Simulation summary

We ran PBE0@PBE on cubic antiperovskite Ca3NSb (in the unit cell of Ca3NBi) and found that its theoretical smallest direct gap is 2.011 eV.

When TiNbGe2 (Cmmm) (-1.5% biaxial strain in the (001) plane) is calculated with DFT-r2SCAN, the theoretical band gap is 0.0 eV.

We ran DFT-PBE on CaMg2Sb2 (P-3m1) and found that its lowest optical phonon at the zone centre (negative if imaginary) is 74.77 cm⁻¹.

When CuSbBr2I2 (P2/m) (at 1.5 GPa) is calculated with r2SCAN+D3(BJ) (remark: doubtful), the hole mass (harmonic mean over directions) is 0.927 m_e.

When Mo3Pt (Pm-3m) is calculated with EAM (force field), the volume is 17 Å³/atom. Measurements on Mo3Pt (Pm-3n) find a volume of 15.50 Å³/atom (diffraction).

When lonsdaleite (C) (under biaxial strain of -1% in the (0001) plane) is calculated with DFT-PBEsol (remark: doubtful), the lowest optical phonon at the zone centre (negative if imaginary) is 535.6 cm⁻¹.

When Ga2NAs (P3m1) (+1.5% shear, axes [11-20] and [1-100]) is calculated with MACE-MPA-0 (machine-learned potential), the energy relative to the unstrained cell is 0.362 meV/atom and the shear stress is 0.450 GPa.

We ran LAK on Sr2TiZrO6 (I4/m) and found that its theoretical band gap is 3.2 eV.